{"formula": "Ca₂SSe", "sg": "R-3m", "case": "biaxial ε_∥ = +0.75%, (0001) plane", "xc": "HSE06 hybrid DFT", "calculated smallest direct gap [eV]": 4.045}
{"formula": "anti-CdI2-type dititanium oxide", "xc": "HSE12s", "D(E) averaged from about 0.2 eV below to about 0.2 eV above E_F [states/eV per atom]": 0.244, "mean Fermi speed [10⁵ m/s]": 5.688}
{"formula": "AsO₆PSn", "sg": "P312", "xc": "DFT (PBEsol)", "average electron effective mass [mₑ]": 0.40}
{"formula": "AgS₂Y", "sg": "C2", "xc": "mBJ", "calculated VBM–CBM gap [eV]": 2.0}
{"formula": "MnCo", "sg": "P-6m2", "xc": "r2SCAN meta-GGA", "mass density [g/cc]": 9.361, "mean nearest-neighbour (NN) spacing [angstrom]": 2.412, "lattice parameter along the a axis [angstrom]": 2.441, "c [angstrom]": 3.915, "avg. NN distance at the Co site (12 neighbors) [angstrom]": 2.426}
{"formula": "CoGa₅La", "sg": "P4/mmm", "xc": "GAM", "formation enthalpy [eV per atom]": -0.4}
{"formula": "hcp thallium", "xc": "r2SCAN meta-GGA", "average volume per atom [Å^3/atom]": 30, "observed": "volume 28.57 Å³/atom (297 K, diffraction)"}
{"formula": "MgO₆P₃Rb", "sg": "R3", "xc": "r2SCAN meta-GGA", "reciprocal of the direction-averaged inverse hole effective mass [mₑ]": 1.726}
{"formula": "Au₂Y₃Zn", "sg": "P4/mmm", "xc": "HSE03", "calculated VBM–CBM gap [eV]": 0.0}
{"formula": "Br₃LiSn", "sg": "P2₁/m", "xc": "HSE12s", "calculated smallest direct gap [eV]": 3.501}
{"formula": "NbAs", "sg": "I41md", "xc": "HSE06 hybrid DFT", "average volume per atom [Å^3/atom]": 17, "observed": "volume 17.39 Å³/atom (diffraction)"}
{"formula": "BiBrCa₂", "sg": "R-3m", "case": "under uniaxial strain of -1% in the [0001] direction", "xc": "PET-OMat-S (machine-learned potential)", "lowest zone-centre optic mode frequency (negative when imaginary) [cm⁻¹]": 27.45}